{"formula": "HfSe", "sg": "P63/mmc", "xc": "GGA-PBEsol", "volume per atom [Å³ per atom]": 18.7}
{"formula": "monoclinic ZnCdHgSe2Te", "sg": "Cm, #8", "xc": "Stillinger-Weber (force field)", "volume per atom [Å³ per atom]": 27.7}
{"formula": "stannite Cu2ZnGeSe4", "sg": "I-42m", "case": "-3.6% uniaxial strain along [100]", "xc": "PBEsol0", "volume per atom [Å³ per atom]": 21.1, "experimental value": "unstrained Cu2ZnGeSe4 (I-42m): volume = 21.73 Å³/atom (diffraction)"}
{"formula": "tetragonal In3Ga2Al2Sb7", "sg": "I-4m2, #119", "xc": "LDA", "volume per atom [Å³ per atom]": 30.4}
{"formula": "BeHgS2", "sg": "P-4m2", "xc": "GGA-PBEsol", "volume per atom [Å³ per atom]": 19.1}
{"formula": "orthorhombic TiNbGaAl", "sg": "Pmmm, #47", "case": "ε_biax = -1% in the (100) plane", "xc": "r2SCAN+SOC", "volume per atom [Å³ per atom]": 15.9}
{"formula": "orthorhombic HgPb3S2Se2", "sg": "Pmm2, #25", "xc": "PET-OMAD-S (machine-learned potential)", "volume per atom [Å³ per atom]": 25.6}
{"formula": "cubic RuTe2", "case": "at a pressure of 2 GPa", "xc": "r²SCAN", "volume per atom [Å³ per atom]": 21.9, "experimental value": "RuTe2 (Pa-3) at ambient pressure: volume = 21.75 Å³/atom (diffraction)"}
{"formula": "SrPtZn", "sg": "P-6m2", "xc": "PET-OMAD-S (machine-learned potential)", "volume per atom [Å³ per atom]": 22.9}
{"formula": "monoclinic SbS2", "sg": "C2, #5", "xc": "rVV10", "volume per atom [Å³ per atom]": 24.6}
{"formula": "tetragonal Hf2WIn", "sg": "P4/mmm, #123", "xc": "HISS", "volume per atom [Å³ per atom]": 19.9}
{"formula": "Ta3TiCo2", "sg": "Fmm2", "xc": "r2SCAN-L", "volume per atom [Å³ per atom]": 15.2}